First-principles data

Q: What does HISS+SOC give for CsCl-type ZnO (remark: doubtful)?
A: The calculated smallest valence-to-conduction band gap at the same k-point is 3.175 eV.
In experiments on ZnO (wurtzite, P63mc), the band gap is 3.2 eV.

Task: estimate the MS1 result for NiAs-type ScTe (-1.6% [11-20] uniaxial strain).
Answer: mean atomic volume 25.6 Å³ per atom

Q: What does DFT (PBEsol) give for tetragonal MnPdNiGa in I-4m2, No. 119?
A: The density of states within about 0.2 eV of the Fermi energy is 0.338 states/eV per atom, the Fermi-surface average of v$_F$ is 5.124 10⁵ m/s, the spin polarization near E$_F$ is 9.35 %, the maximum local spin moment is 3.456 μ_B, the E$_{MAE}$ (easy axis > 0) is -0.103 meV/atom and the K$_{MCA}$ (> 0 for an easy axis) is -1.278 MJ/m³.

Q: What does DFT (PBEsol) give for monoclinic Mn$_2$SeTe in Cm, No. 8?
A: The formation energy from the elements is -0.12 eV per atom.

Q: What does DFT (PBEsol) give for Hg4SrAs2 in R-3m (-2.4% uniaxial strain along [11-20])?
A: The mean atomic volume is 24.4 Å³ per atom.

Task: estimate the GW (G0W0 from r2SCAN) result for Cd2ScBiO6 in R3.
Answer: calculated smallest valence-to-conduction band gap at the same k-point 2.692 eV

Task: estimate the DFT (PBEsol) result for Ta in Fm-3m.
Answer: mean atomic volume 18.2 Å³ per atom
Measurements on Ta (P-421m) find a volume of 18.34 Å³/atom (diffraction).

Q: What does DFT (PBEsol) give for cubic Mg$_2$Ru$_2$O$_7$ in Fd-3m, No. 227?
A: The mean atomic volume is 10.9 Å³ per atom.

Q: What does DFT (PBEsol) give for rhombohedral Y$_5$N in R-3m, No. 166 (-1.5% [1-100] uniaxial strain)?
A: The mean atomic volume is 25.4 Å³ per atom.

Task: estimate the TASK result for monoclinic Ba$_2$Hf$_2$ZrO$_8$ in C2/m, No. 12.
Answer: CBM effective mass 1.37 m_0

Q: What does r2SCANh give for trirutile Ta$_2$VO$_6$ ((001)-plane biaxial strain: +1%) (remark: not the ground state)?
A: The magnetic moment is 0.33 Bohr magnetons per atom.

Task: estimate the rev-vdW-DF2 result for CuInBr4 in C2/m (-2.4% biaxial strain in the (100) plane).
Answer: mean atomic volume 26.2 Å³ per atom

Task: estimate the DFT (PBEsol) result for orthorhombic Ga$_2$AlPAs$_2$ in Imm2, No. 44 (-3% (010) biaxial strain, out-of-plane dimension fixed).
Answer: lowest ω$_{opt}$(Γ) (< 0 if imaginary) 66.22 1/cm

Q: What does HSE06+D3(BJ) give for rhombohedral CH$_6$F$_6$N$_3$As in R-3m, No. 166 (external pressure of 1.5 GPa)?
A: The lowest ω$_{opt}$(Γ) (< 0 if imaginary) is 58.38 1/cm.

Q: What does GFN1-xTB (tight binding) give for trigonal NbW$_2$MoS$_8$ in P3m1, No. 156 (+1.2% [1-100] uniaxial strain) (remark: doubtful: it relaxed to a cell whose proportions differ from the given one's by over 8%)?
A: The density of states within about 0.4 eV of the Fermi energy is 0.263 states/eV per atom, the strain energy E$_s$ is 1.202 meV/atom and the tension-positive uniaxial stress is 1.805 GPa.

Q: What does PET-OMat-S (machine-learned potential) give for rhombohedral Y$_2$Zr$_2$Rh$_3$ in R-3m, No. 166 ((0001)-plane biaxial strain: +0.5%)?
A: The mean atomic volume is 21.5 Å³ per atom.